At the r2SCAN+rVV10 level, 2H-molybdenum(IV) telluride (P6_3/mmc) (+1.2% axial strain in the [1-100] direction) shows a reciprocal of the direction-averaged inverse hole effective mass of 1.296 m₀, an E_strained − E_unstrained of 1.335 meV per atom and an applied uniaxial stress (σ > 0 for tension) of 1.377 GPa.
According to DFT-PBEsol, Ta2Mo (P-3m1) (fixed W2Mo cell) has a mean NN distance of 2.712 Å and a mean bond length between the Ta site and its 8 nearest neighbours of 2.733 Å.
According to PBE+U, Zn2Cr2Ti2O9 (P-3c1) has a formation energy per atom of -2.61 eV per atom.
According to AM05, Cu2GaAlO4 (P-3m1) has a volume of 10.5 A^3/atom.
At the PBE+U level, PtCoIr2O6 (P2/m) shows a formation energy per atom of -1.08 eV per atom.
According to DFT-PBE, W3Mo3Co7 (R3m) (+1% uniaxial strain along [0001]) has a N(E) within ~0.4 eV of EF of 1.133 states/eV per atom, a near-EF spin polarization of -5.14 % and a maximum local spin moment of 0.908 μB.
At the SevenNet-l3i5+D3(BJ) (machine-learned potential) level, rutile tin(IV) oxide (+1% axial strain in the [001] direction) shows an E_strained − E_unstrained of 1.033 meV per atom and an applied uniaxial stress (σ > 0 for tension) of 2.660 GPa.
At the DFT-PBE level, hexagonal zinc(II) sulfide shows a volume of 20.2 A^3/atom. In experiments on it, the volume is 19.81 Å³/atom (diffraction).